Computed values

Compound & Space group & System & experiment & Theory & Remark & Volume [Å³/atom] \\
\hline
rhombohedral Ta$_{2}$CoAl$_{3}$ & R-3m & uniaxial strain ∥ [11-20]: +1% & - & EAM (force field) & doubtful: it relaxed to a cell whose proportions differ from the given one's by over 8% & 16.0 \\
tetragonal Lu$_{2}$SbO$_{2}$ & I4/mmm & - & - & DFT (PBEsol) & - & 18.0 \\
monoclinic Sr$_{2}$Au$_{4}$ZnAgAl$_{4}$ & C2/m & at 2 gigapascals & - & DFT (PBEsol) & - & 20.0 \\
hexagonal ScVB$_{4}$ & P6/mmm & - & - & PET-OMAD-S (machine-learned potential) & - & 8.6 \\
tetragonal InAl$_{2}$P$_{3}$ & I-4m2 & - & - & GFN1-xTB (tight binding) & - & 23.1 \\
cubic HgNi & Pm-3m & -2.25% (001) biaxial strain & unstrained HgNi (P4/mmm): volume = 13.99 Å³/atom (diffraction) & vdW-DF2 & - & 17.7 \\
trigonal Sn$_{3}$Ge$_{4}$C & P3m1 & - & - & PET-OMAD-S (machine-learned potential) & - & 23.7 \\
rhombohedral BaMgPdCd & R3m & - & - & DFT (PBEsol) & - & 27.3 \\
tetragonal TaVWRu & P4mm & uniaxial strain ∥ [110]: -3% & - & PET-MAD-S 1.6 (machine-learned potential) & - & 15.0 \\
monoclinic NaAgAl$_{2}$S$_{2}$Te$_{2}$ & C2 & - & - & DFT (PBEsol) & - & 25.5 \\
Ta2W4Mo & R-3m & - & - & DFT (PBEsol) & - & 16.1 \\
monoclinic ScMo$_{5}$ & C2/m & +1.5% (001) biaxial strain & - & SevenNet-0 (machine-learned potential) & - & 17.0 \\
Y2Au2Ga & Cmmm & - & - & DFT (LDA) & - & 20.8 \\
hexagonal ordered Si$_{0.5}$Sn$_{0.5}$ & P-6m2 & - & - & GFN1-xTB (tight binding) & - & 27.2 \\
tetragonal BaPtSnGe$_{2}$ & I4mm & - & - & BEEF-vdW & - & 24.5 \\
In3Al2P5 & Imm2 & - & - & r2SCAN+D3(BJ) & - & 23.2 \\
hexagonal Ta$_{3}$N & P-6m2 & - & - & optB88-vdW & - & 14.9 \\
hexagonal BaRh$_{3}$B$_{2}$ & P6/mmm & +2% (0001) biaxial strain & - & mBEEF & - & 14.3 \\
In2Ga2AlP5 & I-4m2 & - & - & PET-OMat-S (machine-learned potential) & - & 23.0 \\
WAgGa & P4/nmm & - & - & PET-MAD-S 1.6 (machine-learned potential) & - & 16.1 \\
tetragonal MnCoZn$_{4}$ & P4/mmm & uniaxial strain ∥ [100]: -3% & - & DFT (PBEsol) & - & 12.5 \\
tetragonal ScTiIrGa & P4mm & - & - & vdW-DF & - & 17.5 \\
B4 ZnO & - & -1.5% (10-10) biaxial strain & unstrained ZnO (P63mc): volume = 11.90 Å³/atom (298 K, diffraction) & DFT (PBEsol) & - & 11.6 \\
Ca2PtO4 & Cmmm & - & - & hybrid DFT (HSE06) & - & 14.4 \\